Calculations on HfSnO4 (Cmmm) (temperature: 300, grain: 1000) with Boltzmann equation in r2SCAN yield a Tr(κ_L)/3 at 300 K from DFT (r2SCAN) and the Boltzmann transport equation of 32.82 W m-1 K-1, a κ_lat along the lowest-conductivity axis (T = 300 K, BTE, r²SCAN) of 25.24 W m-1 K-1, a κ_L,max/κ_L,min at 300 K (r2SCAN, BTE) of 1.84, an average frequency-normalised phonon linewidth at 300 K (Boltzmann transport, r2SCAN) of 1.04 %, an off-diagonal share of the lattice thermal conductivity at 300 K from r2SCAN Boltzmann transport of 0.95 % and an orientationally averaged lattice thermal conductivity κ_lat for 1000 nm grains at 300 K from the Boltzmann transport equation with r2SCAN of 27.58 W m-1 K-1. With DFT (r2SCAN), we obtain for AlF6KNa2 (No. 146) an optical permittivity ε_opt of 1.88, a frequency of the softest optical mode at the Brillouin-zone center of 56 cm^-1, a highest Γ-point phonon frequency including LO–TO splitting of 670 cm^-1 and an average polar-mode frequency ⟨ω⟩ of 144 cm^-1. Calculations on Tl4HfTiO6 (Amm2) with r2SCAN with independent particles and HSE06's gap, at 589 nm yield a birefringence at 589 nm (if below the direct band gap) of 0.063 and a real part of the refractive index at 589 nm (provided the direct gap exceeds the photon energy) of 2.22. With hybrid DFT (HSE06), we obtain for Cu2LaO4Sm (No. 166) (remark: 4f levels left out) a calculated E_g^dir of 3.94 eV. Calculations on Cu2P2Th (No. 164) with DFT (r2SCAN) yield a shear elastic modulus of 43.7 GPa and a Young's modulus of elasticity of 117 GPa. Calculations on the (201) surface plane of O2V (No. 12) with DFT (r2SCAN) yield a γ_surf of 0.40 J/m². Calculations on Hg3K2NiO6 (No. 148) with r2SCAN+U yield a bulk modulus B of 58 GPa. With Boltzmann equation in r2SCAN+U, we obtain for MgNiO2 (No. 166) (temperature: 300) (remark: without scattering by spins) an average lattice thermal conductivity at 300 K (r2SCAN+U) of 20.4 W m-1 K-1, a κ_lat along the lowest-conductivity axis (T = 300 K, BTE, r²SCAN+U) of 15.22 W m-1 K-1 and a ratio of κ_ph along the most conductive direction to that along the least conductive (300 K, Boltzmann equation, r²SCAN+U) of 1.51. With G0W0@r2SCAN, we obtain for BiHf (No. 129) an excited-electron lifetime at 2 eV from one-shot GW of 8.0 fs, an electron IMFP at 2 eV (G0W0) of 3.7 nm, an electron IMFP at 5 eV (G0W0) of 0.9 nm, a G0W0 hole lifetime at 2 eV of 3.6 fs and a hot-hole inelastic mean free path λ_h at 2 eV from one-shot GW of 2.0 nm. Calculations on NdO6TaTi (No. 33) with hybrid DFT (HSE06) (remark: 4f levels left out) yield a calculated E_g^dir of 4.72 eV. Calculations on Al2MgSc (No. 123) with DFT (r2SCAN) yield a total magnetic moment per atom of 0.00 μ_B/atom. With DFT (r2SCAN), we obtain for the (100) surface plane of alpha-Mg2O4Si a VBM depth below vacuum of 5.84 eV. With r2SCAN+rVV10, we obtain for GeMgRb2Te4 (No. 15) a cell volume per atom of 38.5 A^3/atom. Calculations on α-CdP2 with r2SCANh yield a cell volume per atom of 23.3 A^3/atom. Experimentally, it has a volume of 23.07 Å³/atom (diffraction). Calculations on KCuO2 (Cmcm) (temperature: 300) with Boltzmann equation in the hybrid HSE06 yield a direction-averaged lattice thermal conductivity κ_lat at 300 K from the HSE06 phonon BTE of 6.53 W m-1 K-1, a phonon thermal conductivity κ_ph at 300 K in the direction of poorest heat conduction, calculated with HSE06 of 1.82 W m-1 K-1, a lattice thermal conductivity anisotropy κ_max/κ_min at 300 K (HSE06) of 8.2, a HSE06 average phonon linewidth-to-frequency ratio at 300 K of 2.7 % and a ratio of coherences' conductivity κ_C to total lattice thermal conductivity at 300 K (Boltzmann equation, HSE06) of 4.74 %. Calculations on LaSb3Se2Te7 (No. 160) with DFT (r2SCAN) yield a shear elastic modulus of 13 GPa and a Young's modulus of elasticity of 33 GPa. Calculations on DyGa2LuZn2 (No. 156) with DFT (r2SCAN) yield a shear elastic modulus of 68 GPa and a Young's modulus of elasticity of 161 GPa. Calculations on Bi3IrO7 (No. 63) with r2SCAN, with independent particles yield a 365 nm k value of the film of 0.76 and a real part of the film's complex refractive index at 365 nm of 2.55. With Boltzmann equation in PET-MAD, on a structure that the potential relaxed and DFT didn't, we obtain for O7Sc2Si2 (No. 12) (temperature: 300) a relative coherence contribution to the lattice thermal conductivity at 300 K (BTE, machine-learned potential) of 4.11 %, a 4ph share of the total scattering rate of heat-carrying phonons at 300 K (phonon BTE with an ML potential) of 10.2 %, a MLIP-BTE mean free path Λ_50 at 50% thermal conductivity accumulation at 300 K of 41.0 nm, a lattice contribution to the a-axis thermal conductivity at 300 K (MLFF + BTE) of 10.54 W m-1 K-1, a κ_ph,b (300 K, MLIP + BTE) of 9.11 W m-1 K-1 and a MLIP-based BTE lattice thermal conductivity along c at 300 K of 10.83 W m-1 K-1. In the lab, it shows a thermal conductivity of 9.3 W/(m K) (polycrystal, 295 K, steady-state thermoreflectance). With r2SCAN, from the optical spectrum, we obtain for MoZr4 (No. 12) an intraband plasma frequency of 3.92 eV. Calculations on MgNiO6Pt2 (No. 146) with r2SCAN+U (remark: the magnetic order is undecided) yield a total magnetic moment per atom of 0.20 μ_B/atom. Calculations on Bi2KLi4Mg2Sb (No. 160) with HSE06+D3 yield a cell volume per atom of 22.6 A^3/atom. Calculations on CuGaHg2Te4 (No. 31) with r2SCAN+rVV10 yield an enthalpy of formation of -0.23 eV atom⁻¹. With DFT (r2SCAN), we obtain for KAgTa2Si4O14 (Pc) a total magnetic moment per atom of 0.00 μ_B/atom.